First-principles data

1. KSbS2 [C2/c], (001) surface, 11.9 Å film: PBEsol E_vac − E_CBM 3.57 eV
2. 2H-tantalum disulfide: PET-OMAD-S (machine-learned potential) (remark: doubtful: it includes the strain energy of another functional's geometry) formation energy from the elements -1.13 eV per atom; vs experiment: formation enthalpy -354 kJ/mol (powder, Kubaschewski's thermochemical tables)
3. AuCu (100) [Pmmn], 7.0 Å film: EAM (force field) surface energy 1.64 J m⁻²
4. CdH2O2 [P-3m1], 2D slab, 3 layers: LDA E_vac − E_CBM 2.68 eV